DFT results

When ordered Na2Se0.25S0.75 [Pm-3m, no. 221] is calculated with PET-OMat-S (machine-learned potential), the lowest ω_opt(Γ) (< 0 if imaginary) is 94.83 cm⁻¹.
We ran PBE+U on holmium orthoferrite (FeHoO3) and found that its mean atomic volume is 11 Å³/atom. Experimentally, it has a volume of 11.22 Å³/atom (diffraction).
We ran PBE+D3(BJ) on moncheite (PtTe2) and found that its theoretical density is 10.36 g/cm3, its average nearest-neighbor distance ⟨dNN⟩ is 2.705 Å, its unit-cell edge length a is 4.050 Å, its c-axis length is 5.080 Å and its ⟨d⟩ from the Pt site to its 6 NNs is 2.705 Å. In experiments on PtTe2 (P-3m1), the density is 10.16 g/cm³ (moncheite) and a = 4.026, c = 5.221 Å (Cd(OH)2 type, 293 K, X-ray powder diffraction).
We ran PBE on a sheet of ZrTiSn2S8 and found that its valence band maximum below the vacuum level is 6.6 eV.
We ran PBE on ordered Hg0.5Zn0.5Te [P3m1, no. 156] (remark: without LO-TO splitting) and found that its maximum zone-center phonon frequency (no LO-TO splitting) is 186 cm⁻¹.
When Y2CoIn8 [P4/mmm] is calculated with r2SCAN+rVV10, the mean atomic volume is 23 Å³/atom.
When MoWS2Se2 [Pm, no. 6] (+3% equibiaxial strain in (001), other strain components zero) is calculated with GFN1-xTB (tight binding) (remark: doubtful: it relaxed to a cell whose proportions differ from the given one's by over 8%), the calculated minimum direct energy gap is 0.962 eV. Experiment gives MoWS2Se2 (alloy, P63/mmc) an optical gap of 1.74 eV (nanostructure, UV-Vis absorbance).
When Sn2SbI [P-6m2, no. 187] is calculated with PET-OMAD-S (machine-learned potential), the G_VRH is 16.02 GPa, the isotropic Young's modulus in the Voigt–Reuss–Hill (VRH) scheme is 41.49 GPa, the elastic tensor component C11 is 45.35 GPa, the elastic tensor component C12 is 21.09 GPa, the elastic tensor component C13 is 28.30 GPa and the elastic tensor component C33 is 65.75 GPa.
When CO2 [P6222, no. 180] is calculated with PBE, the electron effective mass m* is 1.25 m0.
We ran WC on a sheet of Sn2CO2 (+3% biaxial strain in its plane) (remark: without LO-TO splitting) and found that its maximum zone-center phonon frequency (no LO-TO splitting) is 643 cm⁻¹.
We ran PBE+rVV10L on Co7Ta4Ge6 [Im-3m, no. 229] and found that its density of electronic states g(E) within roughly 0.4 eV on either side of the Fermi level is 0.787 states/eV per atom, its spin polarisation of the electronic states near the Fermi level is 16.04 % and its maximum local spin moment is 0.640 μ_B.
We ran r2SCAN on damiaoite (In2Pt) (-2% isotropic strain within the (001) plane) and found that its mean atomic volume is 22 Å³/atom. Experiment gives unstrained In2Pt (Fm-3m) a volume of 21.37 Å³/atom (diffraction).